r2SCAN meta-GGA gives a neutral missing lithium atom (v(Li)) in Rb₂LiLuCl₆ (Fm3̄m) (40-atom cell) a largest spin moment on one atom of 0.078 μB. DD-RSH-CAM gives Pd substituting for Ni (site 1 of 2) in Ni3V2O8 (Cmce) (1 in 6) a largest spin moment on one atom of 1.834 μB. MS-PBEl gives Bi₁₂S₂₃I (Cm) a largest spin moment on one atom of 0.363 μB. HSE06+D3(BJ) gives Hf₂ZrV₂Se₁₀ (C2/m) a largest spin moment on one atom of 1.681 μB. r2SCAN+D3(BJ) gives In₁₅RuSb₁₆ (I4̄3m) a largest spin moment on one atom of 0.617 μB. TPSSh predicts that a neutral missing yttrium atom (v(Y)) in Y₂CI₂ (P3̄m1) (45-atom cell) (remark: doubtful: differences from other cells or methods may come from unequal k-meshes, smearings or other settings) has a largest spin moment on one atom of 0.251 μB. HSE12s gives the (110) surface of Ba2CaFeO6 (Fm-3m) (11.5 Å film) a largest spin moment on one atom of 3.096 μB. HSE06 hybrid DFT gives the Ta₂MoCrN₄(112̄0) surface (P6̄m2) (5.7 Å film) (remark: doubtful: the result may have an error that comes from the set-up or the analysis) a largest spin moment on one atom of 2.866 μB. DFT (PBEsol) gives the PdNiF₆(112̄0) surface (R3̄) (7.4 Å film) a largest spin moment on one atom of 1.565 μB. Experimentally, ZnV2O4 (I41/amd) has an ordered moment of 0.65 μB (for V, 1.8 K, neutron powder diffraction). HSE06 hybrid DFT gives tetragonal spinel ZnV₂O₄ (remark: not the ground state) a largest spin moment on one atom of 1.660 μB. BLYP predicts that CaRhF₆ (R3̄) has a largest spin moment on one atom of 0.672 μB. DFT (PBEsol) gives Cl substituting for O (6-fold site) in Ca4O3F2 (C2/m) (1 in 9) a largest spin moment on one atom of 0.037 μB. HSE12 predicts that the PtNiF₂(112̄0) surface (R3̄m) (4.2 Å film) has a largest spin moment on one atom of 1.799 μB. r2SCAN+rVV10 gives a neutral missing rubidium atom (v(Rb)) (site 2 of 3) in ordered Rb₁.₅K₀.₅CuP (Pm) (32-atom cell) a largest spin moment on one atom of 0.056 μB. DFT (PBEsol) predicts that the GdCuS₂(100) surface (P2₁/c) (12.5 Å film) has a largest spin moment on one atom of 6.911 μB. B1WC gives Sr₂LaFeO₆ (Fm3̄m) (remark: not the ground state) a largest spin moment on one atom of 2.695 μB. r2SCAN meta-GGA predicts that Ti3FePd12 (P-6m2) has a largest spin moment on one atom of 3.604 μB. In experiments on FeCr2Se4 (C2/m), the ordered moment is 3.4 μB (monoclinic, for Fe, neutron diffraction). r2SCAN+rVV10 predicts that FeCr₂Se₄ (C2/m) has a largest spin moment on one atom of 3.463 μB. HSE06 hybrid DFT predicts that BaRuO₄F (C2/m) has a largest spin moment on one atom of 0.477 μB. PBEsol+SOC gives RbNiC₂N₂Cl (I4/mmm) a largest spin moment on one atom of 1.463 μB and a largest orbital moment on one atom, in size of 0.100 μB. DFT (PBEsol) predicts that KMnF₂Cl₂ (C2/m) (remark: not the ground state) has a largest spin moment on one atom of 3.222 μB. HISS gives substitutional lutetium on the calcium site (Lu(Ca)) in CaWO₄ (C2/c) (1 in 4) (remark: doubtful: differences from other cells or methods may come from unequal k-meshes, smearings or other settings) a largest spin moment on one atom of 0.477 μB. DFT (PBEsol) predicts that K2Cu3Ge5O14 (P-1) has a largest spin moment on one atom of 0.615 μB. r2SCAN meta-GGA predicts that the Ba₂NiN₂(001) surface (I4/mmm) (12.6 Å film) has a largest spin moment on one atom of 1.085 μB.